First-principles data

We ran rev-vdW-DF2 on WTe2 [Pmn21] and found that its average volume per atom is 26.0 Å³ per atom. We ran EAM (force field) on B2 AlNi [Pm-3m, cubic] and found that its average volume per atom is 13.3 Å³ per atom. As measured, it has a volume of 11.96 Å³/atom (diffraction). When orthorhombic tridymite (SiO2) [C2221, orthorhombic] is calculated with PBE, the average volume per atom is 15.6 Å³ per atom. In experiments on it, the volume is 15.08 Å³/atom (diffraction). When In3LuGa4O12 [R3, rhombohedral] is calculated with PBEsol, the average volume per atom is 11.6 Å³ per atom. When ordered Hf0.25Zr0.75O2 [P1, triclinic] is calculated with MACE-MPA-0 (machine-learned potential), the average volume per atom is 12.2 Å³ per atom. When ordered W0.5Mo0.5GeSi [Amm2, orthorhombic] is calculated with PET-MAD-S 1.6 (machine-learned potential), the average volume per atom is 14.1 Å³ per atom. We ran PBE on CrMoCN [P3m1] (remark: doubtful) and found that its average volume per atom is 9.3 Å³ per atom. When In3GaAl2N6 [Cm] is calculated with MACE-MPA-0 (machine-learned potential), the average volume per atom is 13.3 Å³ per atom. We ran PBE on Sn [P63/mmc, hexagonal] and found that its average volume per atom is 36.7 Å³ per atom. Experimentally, Sn (I41/amd) has a volume of 27.06 Å³/atom (298 K, diffraction). We ran PBEsol on SnPdAuIn [P3m1, trigonal] and found that its average volume per atom is 20.8 Å³ per atom. We ran LDA on GaSb and found that its average volume per atom is 28.1 Å³ per atom. We ran PBEsol on L12 PtFe3 [Pm-3m, cubic] and found that its average volume per atom is 12.3 Å³ per atom. Experiment gives it a volume of 12.97 Å³/atom (diffraction).